Simulation summary

With r²SCAN+rVV10, we obtain for R32 Ni3Se2(10-11) on Pm-3m BaSnO3(100) a d<sub>min</sub> (film–substrate) of 2.05 Å and an interface dipole Δ of 0.160 eV.
With r²SCAN+rVV10, we obtain for Cmcm TiSi<sub>2</sub>(010) deposited on Fm-3m PrN(100) a d<sub>min</sub> (film–substrate) of 1.96 Å and an interface dipole Δ of 0.942 eV.
Calculations on Fm-3m SrS(100) on R-3m Sb2Te3(0001) with r²SCAN+rVV10 with HSE06 band edges yield an E<sub>v</sub>(film) - E<sub>v</sub>(substrate) of -0.834 eV and an E<sub>c</sub>(film) - E<sub>c</sub>(substrate) of 2.37 eV.
With r2SCAN meta-GGA, we obtain for alpha-Ga<sub>2</sub>O<sub>3</sub> a mean atomic volume of 9.6 Å3/atom. As measured, Ga2O3 (C2/m) has a volume of 10.44 Å³/atom (273 K, diffraction).